DFT results

Q: What does PET-MAD-S 1.6 (machine-learned potential) give for ThPb [R3̄m]?
A: The energy of formation is -0.3 eV per atom.

Q: What does DFT (PBE) give for Pb2ZrNbO6 [P4/mmm]?
A: The energy of formation is -2.2 eV per atom.

Q: What does rev-vdW-DF2 give for Sn₂Ti₂SSe₇ [P3m1] (uniaxial [112̄0] strain of +1.6%)?
A: The mean transverse strain is -0.444 %.

Task: estimate the DFT (PBEsol) result for ordered Na₀.₅Li₀.₅Te [P6₃/mmc] (under biaxial strain of -1.5% in the (0001) plane).
Answer: volume 27 Å³ per atom

Q: What does DFT (PBEsol) give for ordered Cs₀.₅K₀.₅Cl [R3̄m] (under 6 GPa)?
A: The calculated band gap is 5.1 eV.

Task: estimate the RPBE result for delta-FeSe.
Answer: density of states within about 0.2 eV of the Fermi level 1.057 states/eV per atom, spin polarisation near the Fermi level -45.41 % and largest spin moment on one atom 2.409 μB

Task: estimate the DFT (PBEsol) result for BiSbSe3 [R3m].
Answer: energy of formation 0.0 eV per atom

Task: estimate the revTPSS result for Ru₄Ge₃C [R3] (uniaxial [0001] strain of +0.5%).
Answer: energy relative to the unstrained cell 0.282 meV/atom and uniaxial stress, positive in tension 1.414 GPa

Q: What does PET-OMAD-S (machine-learned potential) give for Pt₂TaSi [Pmc2₁]?
A: The volume is 15 Å³ per atom.

Q: What does DFT (PBE) give for TaNbFe₄In₂ [R3̄m] (remark: doubtful)?
A: The energy of formation is 0.0 eV per atom.

Task: estimate the revPBE result for Cu₂PF [P4̄m2].
Answer: density of states within about 0.2 eV of the Fermi level 0.260 states/eV per atom and mean Fermi velocity 6.234 10⁵ m/s

Task: estimate the vdW-DF-C09 result for Mn6IrPt [P-6m2] (+1.5% biaxial strain in the (0001) plane, other dimensions held).
Answer: calculated band gap 0.0 eV

Task: estimate the HSEsol result for RbVNiO₆ [Imma].
Answer: calculated band gap 0.0 eV

Q: What does vdW-DF-cx give for NiCu₂Al [Cmmm]?
A: The density of states within about 0.2 eV of the Fermi level is 0.517 states/eV per atom and the mean Fermi velocity is 4.705 10⁵ m/s.

Q: What does DFT (PBE) give for B2 FeRh?
A: The lattice constant a is 3.006 Å, the density is 9.704 g/cm³ and the mean distance to the nearest neighbour is 2.603 Å.
Measurements on it find a = 2.998 Å (cP2).

Q: What does PBE0@PBE give for ordered W₀.₅Mo₀.₅O₃ [P4cc]?
A: The calculated smallest direct gap is 3.087 eV.

Q: What does DFT (PBEsol) give for KNaMg2As2 [P4mm]?
A: The mean electron mass is 0.13 electron masses.

Q: What does DFT (PBEsol) give for HgZnSeTe [R3m] (cell parameters taken from CdZnSeTe)?
A: The lowest optical phonon at the zone centre (negative if imaginary) is 16.16 cm⁻¹.

Task: estimate the WC result for rock-salt SnTe [Fm-3m].
Answer: volume 32 Å³ per atom
In the lab, it shows a volume of 31.11 Å³/atom (diffraction).

Q: What does DFT (PBEsol) give for CuPt-ordered In2PAs [R3m]?
A: The volume is 27 Å³ per atom.

Task: estimate the DFT (PBE) result for BaSnZr₂O₆ [Pmm2] (under biaxial strain of -1.2% in the (010) plane).
Answer: mean electron mass 0.80 electron masses

Task: estimate the DFT (PBE) result for Mg₃P₂ [P3̄m1].
Answer: volume 20 Å³ per atom
In experiments on Mg3P2 (Pn-3m), the volume is 20.75 Å³/atom (diffraction).

Q: What does DFT-LDA give for rock salt InN?
A: The volume is 12 Å³ per atom.
In experiments on InN (P63mc), the volume is 15.39 Å³/atom (diffraction).

Q: What does DFT-LDA give for Al₂B₄N₃As₃ [Amm2]?
A: The energy of formation is -0.2 eV per atom.

Q: What does DFT (r2SCAN) give for TiMo₃CN₃ [P3m1] (under biaxial strain of -0.8% in the (0001) plane)?
A: The lattice constant a is 2.853 Å, the lattice constant c is 11.26 Å, the density is 8.159 g/cm³, the mean distance to the nearest neighbour is 2.150 Å, the shortest distance from Mo to its first shell of neighbours is 2.130 Å and the longest distance from Mo to its first shell of neighbours is 2.244 Å.

Task: estimate the DFT (PBE) result for PbTiO₂Te [I4mm] (under 20 GPa).
Answer: density of states within about 0.2 eV of the Fermi level 0.282 states/eV per atom

Q: What does rSCAN give for Pt₂Pd₂GeSi₃ [Pm] (under biaxial strain of +2% in the (001) plane)?
A: The density of states within about 0.2 eV of the Fermi level is 0.220 states/eV per atom.

Q: What does DFT (PBE) give for Mn3Fe3Sn2N2 [P-4m2] (+1.6% biaxial strain in the (100) plane)?
A: The net moment is 1.2 μB per atom.

Task: estimate the PET-OMAD-S (machine-learned potential) result for InGaAs2 [P3m1].
Answer: bulk modulus 58 GPa

Task: estimate the RPBE result for Ti [Fm3̄m].
Answer: volume 18 Å³ per atom
When Ti (P63/mmc) is measured, the volume is 17.64 Å³/atom (diffraction).

Q: What does GFN1-xTB (tight binding) give for ordered Mo₀.₂₅W₀.₇₅S₂ [R3m] (under biaxial strain of -1.5% in the (0001) plane)?
A: The energy relative to the unstrained cell is 5.584 meV/atom and the mean in-plane stress, positive in tension is -3.608 GPa.

Task: estimate the PET-OMat-S (machine-learned potential) result for fluorite-type PtSn2 [Fm-3m].
Answer: energy of formation -0.5 eV per atom